Simulation summary

lithium bismuthate (LiBiO3) [R-3c, #167]
functional: WC
volume: 12.5 Å³ per atom

Li8GeO6 [P63cm], -1% uniaxial strain along [1-100]
functional: PET-OMat-S (machine-learned potential)
volume: 9.5 Å³ per atom
measured: unstrained Li8GeO6 (P63cm): volume 9.37 Å³/atom (diffraction)

W4Hf3Si5 [Cm, #8], -0.75% (001) biaxial strain
functional: PET-OMAD-S (machine-learned potential)
volume: 16.2 Å³ per atom

Ru3Ag [Cmmm, #65]
functional: MACE-MPA-0 (machine-learned potential)
volume: 14.6 Å³ per atom

RbMgNiF6 [Imma, #74]
functional: PBE+U
volume: 15.1 Å³ per atom

PtPdNi2 [C2/m, #12], -1% strain applied along the [100] axis
functional: DFT (PBEsol)
volume: 12.8 Å³ per atom

Ga2AlAs3 [P3m1, #156]
functional: DFT (PBEsol)
volume: 22.7 Å³ per atom

Mn3Fe3GaBi [P-6m2, #187]
functional: PET-OMat-S (machine-learned potential)
volume: 13.7 Å³ per atom

NaCl-type tin selenide
functional: AM05
volume: 26.4 Å³ per atom
measured: volume 27.27 Å³/atom (diffraction)

GaB2N2P [P3m1], at 16 GPa
functional: DFT (PBEsol)
volume: 9.0 Å³ per atom

YSc3AlN5 [Cm, #8]
functional: vdW-DF
volume: 12.0 Å³ per atom

Mo4Se5S3 [Cm, #8], +1% strain applied along the [010] axis
functional: DFT-LDA
volume: 18.8 Å³ per atom

In2SbAs [P4mm, #99]
functional: DFT-LDA
volume: 25.1 Å³ per atom

NiCu [P-6m2]
functional: DFT (PBEsol)
volume: 10.9 Å³ per atom

niobium phosphide (NbP) [P-6m2, #187]
functional: DFT (PBEsol)
volume: 15.6 Å³ per atom

double perovskite strontium magnesium tungstate [I4/m, #87]
functional: r2SCAN meta-GGA
volume: 12.4 Å³ per atom

K2NiF4-type Sr2MoO4, +1.6% (100) biaxial strain
functional: DFT (PBEsol)
volume: 14.1 Å³ per atom

insoluble anhydrite (calcium sulfate), -0.5% (100) biaxial strain
functional: DFT (PBEsol)
volume: 12.5 Å³ per atom
measured: unstrained CaSO4 (Cmcm): volume 12.73 Å³/atom (diffraction)

Ta3SbO10 [Pmm2, #25]
functional: MACE-MPA-0 (machine-learned potential)
volume: 14.2 Å³ per atom

Ba2TiPbO6 [Amm2, #38], +3% (001) biaxial strain
functional: SevenNet-0 (machine-learned potential)
volume: 15.9 Å³ per atom

Sc2H3P3O9 [P63/m, #176], -1.5% (0001) biaxial strain
functional: r2SCAN meta-GGA
volume: 13.5 Å³ per atom
measured: unstrained Sc2H3P3O9 (P63/m): volume 13.52 Å³/atom (293 K, diffraction)

Cu2O [Pn-3m], +1.5% uniaxial strain along [111]
functional: rigid-ion Morse (force field)
volume: 13.0 Å³ per atom
measured: unstrained Cu2O (Pn-3m): volume 12.96 Å³/atom (diffraction)

V2MnFe [P4/mmm, #123]
functional: DFT (PBE)
volume: 11.8 Å³ per atom

cobalt (Co) [Fm-3m, #225], -0.75% strain applied along the [111] axis
functional: DFT (PBE)
volume: 10.8 Å³ per atom
measured: unstrained Co (Fm-3m): volume 11.13 Å³/atom (diffraction)